{"formula": "trigonal InGaN2", "sg": "No. 156", "xc": "HSE06@PBE", "theoretical smallest direct gap [eV]": 1.369, "experimental value": "In0.5Ga0.5N (alloy, wurtzite, P63mc): band gap = 1.75 eV (film, 295 K, optical absorption)"}
{"formula": "sphalerite-type CdTe", "case": "ε_biax = +1.2% in the (001) plane", "xc": "PBEsol", "theoretical smallest direct gap [eV]": 0.540, "experimental value": "unstrained CdTe (zinc blende, F-43m): band gap = 1.5 eV"}
{"formula": "tetragonal GaAlSb2", "sg": "No. 115", "xc": "HSE06@PBE", "theoretical smallest direct gap [eV]": 1.290}
{"formula": "cubic Cs2NiF6", "sg": "No. 225", "xc": "HSEsol", "theoretical smallest direct gap [eV]": 4.478}
{"formula": "tetragonal KLiTe", "sg": "No. 129", "xc": "r2SCANh", "theoretical smallest direct gap [eV]": 3.733}
{"formula": "cubic Cu2O", "sg": "No. 224", "case": "uniaxial strain ε = +0.5% along [001]", "xc": "GW (G0W0@PBEsol)", "theoretical smallest direct gap [eV]": 1.293, "experimental value": "unstrained Cu2O (Pn-3m): band gap = 2.17 eV (0 K)"}
{"formula": "tetragonal Al4AsSb3", "sg": "No. 115", "xc": "GW (G0W0@PBE)", "theoretical smallest direct gap [eV]": 1.489}
{"formula": "rhombohedral NaYO2", "sg": "No. 166", "xc": "PBEsol", "theoretical smallest direct gap [eV]": 4.367}
{"formula": "cubic RbCl", "sg": "No. 221", "xc": "PBEsol", "theoretical smallest direct gap [eV]": 5.026, "experimental value": "RbCl (rocksalt, Fm-3m): band gap = 8.2 eV (80 K, direct, Γ15(3/2)-Γ1 interband threshold, optical absorption)"}
{"formula": "trigonal AlB2N2P", "sg": "No. 156", "case": "+1.5% biaxial strain parallel to (0001), zero out-of-plane strain", "xc": "LAK", "theoretical smallest direct gap [eV]": 1.817}
{"formula": "zinc blende HgSe", "sg": "No. 216", "xc": "PBE0", "remark": "doubtful: the k-mesh, or the interpolation on it, may be too coarse", "theoretical smallest direct gap [eV]": 0.537, "experimental value": "band gap = 0.0 eV (zero-gap material)"}
{"formula": "cubic SrCl2", "case": "ε_biax = +2% in the (001) plane", "xc": "GW (G0W0@LDA)", "theoretical smallest direct gap [eV]": 7.822, "experimental value": "unstrained SrCl2 (Fm-3m): band gap = 7.5 eV (Cl K and L2)"}
{"formula": "cubic Li3As", "sg": "No. 225", "xc": "GW (G0W0@PBE)", "theoretical smallest direct gap [eV]": 3.453}
{"formula": "periclase (MgO)", "case": "ε_biax = -1.5% in the (001) plane", "xc": "GLLB-SC", "theoretical smallest direct gap [eV]": 8.402, "experimental value": "unstrained MgO (Fm-3m): band gap = 7.8 eV"}
{"formula": "TiSiC2", "sg": "P-4m2", "case": "-3% biaxial strain in the (110) plane", "xc": "PBEsol", "remark": "doubtful: the gap is so narrow that the bands may be crossed or inverted", "theoretical smallest direct gap [eV]": 0.125}
{"formula": "α-quartz SiO2", "sg": "No. 152", "case": "at a pressure of 8 GPa", "xc": "HSE06@PBE", "theoretical smallest direct gap [eV]": 8.355, "experimental value": "SiO2 (P42/mnm) at ambient pressure: optical gap = 8.75 eV (single crystal, 290 K, optical absorption threshold)"}
{"formula": "trigonal B2NP", "sg": "No. 156", "case": "uniaxial strain ε = +2.4% along [1-100]", "xc": "PBEsol", "remark": "doubtful: the gap is so narrow that the bands may be crossed or inverted", "theoretical smallest direct gap [eV]": 0.611}
{"formula": "rhombohedral CsSbF6", "sg": "No. 148", "case": "in the CsBrF6 lattice", "xc": "PBE0@PBE", "theoretical smallest direct gap [eV]": 8.448}
{"formula": "w-BN", "sg": "P63mc", "xc": "GW (G0W0@PBE)", "theoretical smallest direct gap [eV]": 10.24, "experimental value": "BN (hexagonal layered, P63/mmc): smallest direct gap = 6.36 eV (film, 300 K, photocurrent excitation spectroscopy)"}
{"formula": "trigonal In2AlN3", "sg": "No. 164", "xc": "HSE06@PBE", "theoretical smallest direct gap [eV]": 2.196}
{"formula": "trigonal InAlSb2", "sg": "No. 156", "xc": "PBE0@PBE", "theoretical smallest direct gap [eV]": 1.757}
{"formula": "ScCuS2", "sg": "P3m1", "case": "+1.6% uniaxial strain along [0001], other dimensions held", "xc": "B3LYP", "theoretical smallest direct gap [eV]": 2.836, "experimental value": "unstrained ScCuS2 (P3m1): smallest direct gap = 2.3 eV (optical absorption)"}
{"formula": "wurtzite ZnS", "sg": "No. 186", "case": "at a pressure of 16 GPa", "xc": "HSE06", "theoretical smallest direct gap [eV]": 4.251, "experimental value": "ZnS (2H, P63mc) at ambient pressure: band gap = 3.91 eV (2 K, gap at Gamma)"}
{"formula": "trigonal GaAl2P3", "sg": "No. 156", "xc": "LDA", "theoretical smallest direct gap [eV]": 2.031}
{"formula": "BeZnS2", "sg": "P-4m2", "case": "-1.2% uniaxial strain along [001]", "xc": "HSE06", "theoretical smallest direct gap [eV]": 4.133}
{"formula": "Na3OI", "sg": "Pm-3m", "xc": "HSE06@PBE", "theoretical smallest direct gap [eV]": 3.655}
{"formula": "cubic AlP", "case": "at a pressure of 1.5 GPa", "xc": "r2SCAN", "theoretical smallest direct gap [eV]": 3.946, "experimental value": "AlP (cubic, F-43m) at ambient pressure: smallest direct gap = 3.6 eV (4.2 K, at Γ point)"}
{"formula": "B1 PbSe", "case": "uniaxial strain ε = +2.4% along [001]", "xc": "HSE06", "theoretical smallest direct gap [eV]": 0.781, "experimental value": "unstrained PbSe (rocksalt, Fm-3m): smallest direct gap = 0.29 eV (300 K)"}
{"formula": "tetragonal CdZnSe2", "sg": "No. 115", "case": "-3% uniaxial deformation along [001], cell otherwise fixed", "xc": "HSE06@PBE", "theoretical smallest direct gap [eV]": 1.864, "experimental value": "unstrained CdZnSe2 (alloy, F-43m): band gap = 2.1 eV (experimental value quoted from Adachi's 2009 compilation)"}
{"formula": "tetragonal Al2AsSb", "sg": "No. 115", "case": "ε_biax = +1.5% in the (001) plane", "xc": "PBE+D3(BJ)", "theoretical smallest direct gap [eV]": 0.685}
{"formula": "3C-SiC", "sg": "F-43m", "xc": "rSCAN", "theoretical smallest direct gap [eV]": 5.075, "experimental value": "smallest direct gap = 6.0 eV (cubic, 300 K)"}
{"formula": "trigonal PbAs2O6", "sg": "No. 162", "xc": "LDA", "theoretical smallest direct gap [eV]": 2.578}